Simulation summary

| crystal | symmetry | system | functional | result | measured |
|---|---|---|---|---|---|
| CoRhAs<sub>2</sub> (cobalt rhodium arsenide) | P-3m1 | - | r²SCAN | volumetric mass density 8.780 g/cm3; nearest-neighbor distance averaged over all atoms 2.429 Å; cell length a 3.607 Å; unit-cell edge length c 5.231 Å; minimum Rh–neighbor distance d<sub>min</sub> 2.527 Å | - |
| C<sub>11</sub>H<sub>15</sub>AgCl<sub>2</sub>N<sub>2</sub>O<sub>2</sub> | P1 | - | r2SCAN+D3(BJ) | volumetric mass density 1.976 g/cm3; nearest-neighbor distance averaged over all atoms 1.216 Å; cell length a 5.791 Å; b lattice parameter 6.267 Å; unit-cell edge length c 9.778 Å; average of the 4 shortest interatomic distances from the Ag site 2.188 Å | - |
| Mg<sub>4</sub>NiRhRu<sub>2</sub>Sb<sub>4</sub> | I222 | - | PBEsol | volumetric mass density 6.925 g/cm3; nearest-neighbor distance averaged over all atoms 2.680 Å; cell length a 6.003 Å; b lattice parameter 6.105 Å; unit-cell edge length c 12.41 Å; average of the 12 shortest interatomic distances from the Ru site 2.816 Å | - |
| rock-salt TaC | Fm-3m | [110] axis strained uniaxially by +0.8% | r²SCAN | volumetric mass density 14.37 g/cm3; nearest-neighbor distance averaged over all atoms 2.229 Å; smallest first-neighbour distance of tantalum 2.229 Å; distance from Ta to its farthest first-shell neighbor 2.237 Å; average transverse strain -0.183 % | unstrained TaC (NaCl type, Fm-3m): density = 14.65 g/cm³ (X-ray) |
| PbMgSeTe | P2/m | - | r²SCAN | volumetric mass density 6.524 g/cm3; nearest-neighbor distance averaged over all atoms 2.962 Å; cell length a 7.381 Å; b lattice parameter 4.267 Å; unit-cell edge length c 7.492 Å; lattice angle β of the conventional cell 109.1 degrees | - |
| La<sub>2</sub>Pd<sub>3</sub>ZnSb<sub>4</sub> (lanthanum palladium zinc antimonide) | P-4m2 | - | PBEsol | volumetric mass density 8.490 g/cm3; nearest-neighbor distance averaged over all atoms 2.791 Å; cell length a 4.581 Å; unit-cell edge length c 10.71 Å; mean first-shell distance at the Pd site 2.663 Å | - |
| RhNi3Al4 | P4/mmm | - | r²SCAN | volumetric mass density 6.603 g/cm3; nearest-neighbor distance averaged over all atoms 2.489 Å; cell length a 5.800 Å; unit-cell edge length c 2.893 Å; average of the 8 shortest interatomic distances from the Rh site 2.550 Å | - |
| Y<sub>2</sub>Mn<sub>3</sub>CoSn<sub>4</sub> intermetallic | P-4m2 | - | r²SCAN | volumetric mass density 6.710 g/cm3; nearest-neighbor distance averaged over all atoms 2.793 Å; cell length a 4.254 Å; unit-cell edge length c 11.98 Å; average of the 5 shortest interatomic distances from the Sn site 2.689 Å | - |
| Fe<sub>5</sub>Co<sub>6</sub>Pb intermetallic | Immm | - | PBEsol | volumetric mass density 9.790 g/cm3; nearest-neighbor distance averaged over all atoms 2.398 Å; cell length a 4.012 Å; b lattice parameter 5.877 Å; unit-cell edge length c 12.09 Å; average of the 8 shortest interatomic distances from the Pb site 2.599 Å | - |
| CsIH<sub>6</sub> | R-3m | - | HSE06 | volumetric mass density 2.732 g/cm3; nearest-neighbor distance averaged over all atoms 2.053 Å; cell length a 8.075 Å; unit-cell edge length c 8.587 Å; mean first-shell distance at the H site 1.888 Å | - |
| InSeS | C2/m | - | r2SCAN+D3(BJ) | volumetric mass density 5.372 g/cm3; nearest-neighbor distance averaged over all atoms 2.532 Å; cell length a 13.70 Å; b lattice parameter 3.844 Å; unit-cell edge length c 5.334 Å; lattice angle β of the conventional cell 96.40 degrees | - |
| CsCl-type ScZn | - | - | PBEsol | volumetric mass density 5.080 g/cm3; nearest-neighbor distance averaged over all atoms 2.861 Å; cell length a 3.304 Å; average of the 8 shortest interatomic distances from the Sc site 2.861 Å | a = 3.35 Å (diffraction) |
| Ba<sub>3</sub>ScAl<sub>2</sub>O<sub>9</sub> (barium scandium aluminum oxide) | P-3m1 | - | r²SCAN | volumetric mass density 5.681 g/cm3; nearest-neighbor distance averaged over all atoms 2.115 Å; cell length a 5.648 Å; unit-cell edge length c 6.928 Å; average of the 6 shortest interatomic distances from the Al site 1.940 Å | - |
| cubic AgCdF3 | Pm-3m, cubic | - | r²SCAN | volumetric mass density 5.634 g/cm3; nearest-neighbor distance averaged over all atoms 2.350 Å; cell length a 4.340 Å; average of the 6 shortest interatomic distances from the Cd site 2.170 Å | - |
| Na2MnSnS4 | I-4 | - | PBEsol | volumetric mass density 2.930 g/cm3; nearest-neighbor distance averaged over all atoms 2.466 Å; cell length a 6.453 Å; unit-cell edge length c 9.470 Å; average of the 4 shortest interatomic distances from the S site 2.584 Å | - |
| SnCd<sub>3</sub>SSe<sub>3</sub> | I4mm | - | r²SCAN | volumetric mass density 6.438 g/cm3; nearest-neighbor distance averaged over all atoms 2.787 Å; cell length a 5.746 Å; unit-cell edge length c 11.32 Å; average of the 6 shortest interatomic distances from the Cd site 2.852 Å | - |